Within optB88-vdW, Sm₄GaSbS₉ (space group Aea2, no. 41) is found to have a formation energy of -1.69 eV per atom.
In experiments on UO3 (P21), the formation enthalpy is -1220 kJ/mol, or -3.161 eV/atom (β). beta-uranic oxide was studied in HSE06, where its formation energy equals -3.21 eV per atom.
Experiment gives TbN (Fm-3m) a formation enthalpy of -350 kJ/mol (powder, 298 K, oxide melt solution calorimetry). Within PBE, terbium(III) nitride (space group Fm3̄m, no. 225) is found to have a formation energy of -1.63 eV per atom.
Within vdW-DF3-opt2, C15 GdIr₂ is found to have a spin moment of Gd of 6.97 μB.
K₂EuSiSe₅ (space group P2₁/c, no. 14) was studied in r2SCAN+D4, where its net magnetic moment equals 0.78 μB per atom.
In experiments on LuNi2B2C (I4/mmm), the C33 is 306.8 GPa (77 K, ultrasonic phase method), the C44 is 59.7 GPa (77 K, ultrasonic phase method) and the C66 is 157.1 GPa (77 K, ultrasonic phase method). Within revPBE, lutetium nickel borocarbide (space group I4/mmm, no. 139) is found to have an elastic constant C33 of 300 GPa, an elastic constant C44 of 54.4 GPa and an elastic constant C66 of 133 GPa.
Within PBE0, red bronze KMo₃O₉ (on the r2SCAN+U structure) is found to have a computed band gap of 1.65 eV.
In the lab, FeGe (P213) shows a volume of 12.89 Å³/atom (diffraction). cubic iron monogermanide was studied in optB88-vdW, where its volume equals 12.7 Å³ per atom.